First-principles data

hexagonal BN, +3% shear strain between [0001] and [1-100] | DFT (LDA) | calculated band gap 3.98 eV; vs measured: unstrained BN (hexagonal, P63/mmc): band gap 6.5 eV (approximate)
Ag$_{2}$MgSiS$_{4}$ (I$\bar{4}$2m, No. 121), at 1 GPa | hybrid DFT (HSE06) | calculated band gap 2.72 eV
CdHg2Zn2Se5 (I-4m2) | GW (G₀W₀@r2SCAN) | calculated band gap 0.83 eV
Cd3ZnS4 (Pmm2) | rSCAN | calculated band gap 1.66 eV
PbSn$_{3}$Cs$_{4}$Sb$_{4}$ (P3m1, No. 156), -2.4% biaxial strain in the (10-10) plane | GW (G₀W₀@r2SCAN) (remark: doubtful: the step to a band edge, which was taken from another method's bands, may not hold here) | calculated band gap 0.43 eV
InCuAuPt (F222, No. 22) | HISS | calculated band gap 0.00 eV
In$_{2}$CaSi$_{2}$ (P$\bar{3}$m1, No. 164) | optB88-vdW | calculated band gap 0.00 eV
PtLaSbO$_{6}$ (P312, No. 149), -1.6% biaxial strain in the (0001) plane | DFT-PBEsol | calculated band gap 2.50 eV
Ba$_{2}$NCl (R$\bar{3}$m, No. 166) | LAK | calculated band gap 1.27 eV
HfRh3B (Pm-3m) | N12-SX | calculated band gap 0.00 eV
In$_{5}$NP$_{3}$As (R3m, No. 160) | hybrid DFT (HSE06) | calculated band gap 0.00 eV
AlHf$_{2}$Si$_{2}$ (C2/m, No. 12) | hybrid DFT (HSE06) | calculated band gap 0.00 eV
HfNbZnIn (P4mm) | hybrid DFT (HSE06) | calculated band gap 0.00 eV
NiPtY$_{2}$ (P4/mmm, No. 123) | hybrid DFT (HSE06) | calculated band gap 0.00 eV
CaIrO3-type MgGeO$_{3}$ | HSE12 | calculated band gap 5.28 eV; vs measured: MgGeO3 (Pbca): optical gap 5.68 eV (polycrystal, 295 K, diffuse reflectance)
SnKO$_{3}$ (P4mm, No. 99) | r2SCAN-L | calculated band gap 0.00 eV